DFT results

HISS gives S-site C in Th3P4-type La₃S₄ (1 out of 16) (remark: doubtful: the average over energy may be far from the value at the Fermi level itself, and can even change the other way) an average DOS within approximately ±0.4 eV of the Fermi level of 0.429 states/eV per atom.
r2SCAN predicts that a neutral O vacancy (4-fold site) in YWO₄ in #65 (supercell of 24 atoms) has an average DOS within approximately ±0.4 eV of the Fermi level of 0.124 states/eV per atom.
r²SCAN+SOC predicts that Ba₅Ca in #38 has an average DOS within approximately ±0.4 eV of the Fermi level of 1.631 states/eV per atom.
HSE12s predicts that a neutral Zn vacancy in Cu₇Zn in #225 (supercell of 32 atoms) has an average DOS within approximately ±0.4 eV of the Fermi level of 0.234 states/eV per atom.
HISS gives Lu₅Ir₂ in #15 an average DOS within approximately ±0.4 eV of the Fermi level of 0.628 states/eV per atom.
r2SCAN gives CaLaTi2O6 in R32 an average DOS within approximately ±0.4 eV of the Fermi level of 0.291 states/eV per atom.
N12 predicts that W₃MoCu₂Al₁₀ in #123 has an average DOS within approximately ±0.4 eV of the Fermi level of 0.183 states/eV per atom.
HSE06 predicts that Sb-site Cd (9-fold site) in Ti₂SiSb₃ in #115 (1 out of 12) (remark: doubtful: the average over energy may be far from the value at the Fermi level itself, and can even change the other way) has an average DOS within approximately ±0.4 eV of the Fermi level of 0.329 states/eV per atom.
PBEsol gives LaYScGa₂ in #22 an average DOS within approximately ±0.4 eV of the Fermi level of 1.036 states/eV per atom and an energy relative to the composition-weighted average of LaSc₂Ga₂ and LaY₂Ga₂ in their I4/mmm forms of 10.35 meV/atom.
optB86b-vdW gives Nb₂V₄MoMn in #65 an average DOS within approximately ±0.4 eV of the Fermi level of 1.043 states/eV per atom.
PBEsol predicts that Y₂IrNiZn in #44 has an average DOS within approximately ±0.4 eV of the Fermi level of 0.635 states/eV per atom.
Experiment gives CoFe0.5Al0.5 (Pm-3m) an ordered moment of 2.68 μB (film, 10 nm, for Fe, 300 K, XMCD sum rules). LDA predicts that L21 Co₂FeAl has an average DOS within approximately ±0.4 eV of the Fermi level of 0.703 states/eV per atom, a spin polarization around the Fermi energy of -35.91 % and a maximum site-projected spin moment of 2.596 μ_B.
r²SCAN+SOC gives Hf substituting for Nb in Nb2Ge in I4/mcm (1 in 16) an average DOS within approximately ±0.4 eV of the Fermi level of 0.652 states/eV per atom.
PBEsol gives Co-site Ni in UCo₂Ge₂ in #139 (1 out of 10) an average DOS within approximately ±0.4 eV of the Fermi level of 1.700 states/eV per atom, a spin polarization around the Fermi energy of 55.28 %, a total magnetization of the cell of 14.1 μ_B and a maximum site-projected spin moment of 1.589 μ_B.
r2SCAN predicts that Hf-site W in HfRuGa₅ in #123 (1 out of 4) has an average DOS within approximately ±0.4 eV of the Fermi level of 0.354 states/eV per atom.
optB88-vdW predicts that V₃Ni₂ in #69 has an average DOS within approximately ±0.4 eV of the Fermi level of 0.962 states/eV per atom.
mBEEF gives alpha-Ta₂C in #164 an average DOS within approximately ±0.4 eV of the Fermi level of 0.259 states/eV per atom.
SG4 predicts that Ga-site Si in YPd₃Ga₄ in #123 (1 out of 16) has an average DOS within approximately ±0.4 eV of the Fermi level of 0.468 states/eV per atom.
PBEsol gives Ti-site Zr in MgTiCu₄ in #216 (1 out of 4) an average DOS within approximately ±0.4 eV of the Fermi level of 0.635 states/eV per atom.
r2SCAN predicts that MgVGaO₄ in #74 (remark: doubtful: the run may have ended in a false, metastable or unconverged electronic or spin state) has an average DOS within approximately ±0.4 eV of the Fermi level of 0.269 states/eV per atom.
r2SCAN predicts that vanadium-site Cu in B2 VRu in #221 (25% Cu doping) has an average DOS within approximately ±0.4 eV of the Fermi level of 0.901 states/eV per atom.
HSE06 predicts that Cu-site Au in Ba₂Sr₂Cu in #123 (12.5% Au doping) has an average DOS within approximately ±0.4 eV of the Fermi level of 0.874 states/eV per atom.
r2SCAN predicts that Hf substituting for Y in Y2Ru3Co in R-3m (25% Hf) has an average DOS within approximately ±0.4 eV of the Fermi level of 0.854 states/eV per atom, a spin polarization around the Fermi energy of -13.93 %, a total magnetization of the cell of 1.512 μ_B and a maximum site-projected spin moment of 1.563 μ_B.
r2SCAN gives Cd substituting for Ca in CaCuBN in P4/nmm (1 in 8) an average DOS within approximately ±0.4 eV of the Fermi level of 0.254 states/eV per atom.